DFT results

Formula; Space group; System; Method; Volume [Å³/atom]; experiment
MoSbS4; P1; -; r2SCAN+rVV10; 23.2; -
BaMgVF6; Cccm, orthorhombic; -; r2SCAN+U; 14.8; -
AgMo(PO4)F2; Cmcm; -; r2SCAN+rVV10; 14.4; -
BaTi2O4; P2/c, monoclinic; -; r2SCAN+U; 14.6; -
Au2Sn3; P6_3/mmc, hexagonal; no spin; DFT (r2SCAN); 26.1; -
Mn2CrS3; C2/c, monoclinic; -; DFT (r2SCAN); 16.7; -
CuMn(CO3)2; P2_1/c, monoclinic; -; r2SCAN+U; 9.8; -
Nb3C3Sb; I4/mmm, tetragonal; -; DFT (r2SCAN); 14.1; -
CsCr2OsO6; Cmcm, orthorhombic; -; r2SCAN+U; 16.4; -
ScNi4P2; P4_2/mnm, tetragonal; -; DFT (r2SCAN); 12.0; -
HfTi3O5; Cm, monoclinic; -; r2SCAN+U; 12.0; -
BaMo2O6; P-1, triclinic; -; DFT (r2SCAN); 14.8; -
Y3N; P6_3/mmc, hexagonal; -; DFT (r2SCAN); 23.9; -
iron mononitride; Cmcm, orthorhombic; -; DFT (r2SCAN); 11.7; FeN (F-43m): volume = 9.99 Å³/atom (diffraction)
M'-gadolinium tantalate; -; -; DFT (r2SCAN); 12.6; volume = 12.61 Å³/atom (diffraction)
Mo2SiO6; P2_1, monoclinic; -; DFT (r2SCAN); 11.9; -
ZnInGeN3; Cc, monoclinic; -; DFT (r2SCAN); 12.7; -
Mo2Mn4Ga3C3; Cmcm, orthorhombic; no spin; DFT (r2SCAN); 11.3; -
MnNbS2; R3m, rhombohedral; -; r2SCAN+rVV10; 15.8; -
Mn6P2Te3; Cmme, orthorhombic; -; r2SCAN+rVV10; 23.1; -
ordered La2W1.5Mo0.5O7; C2/m, monoclinic; -; r2SCAN+U; 13.7; -
W2FePd; P4/mmm, tetragonal; -; DFT (r2SCAN); 14.3; -
Bi7CoAl4O18; P1, triclinic; -; r2SCAN+rVV10; 12.9; -
K3Nd2Sb3; C2/m, monoclinic; -; r2SCAN+rVV10; 38.0; -
cubic cadmium sulfide; F-43m, cubic; -; DFT (r2SCAN); 25.4; volume = 24.81 Å³/atom (diffraction)
SmAgUO5; P2_1/c, monoclinic; -; DFT (r2SCAN); 15.1; -
CuSCN; P63mc; -; DFT (r2SCAN); 17.0; CuSCN (Pbca): volume = 16.53 Å³/atom (diffraction)
Ti3Ga2; I4/mmm, tetragonal; -; DFT (r2SCAN); 16.0; -
SbSiTe4; P3; -; r2SCAN+rVV10; 32.4; -
Ru7C; P-6m2, hexagonal; -; DFT (r2SCAN); 12.6; -
Zr8CoPd8Pb7Bi; R3m, rhombohedral; -; DFT (r2SCAN); 21.6; -
Cu2FeAlO4; R-3m, rhombohedral; -; r2SCANh; 10.5; -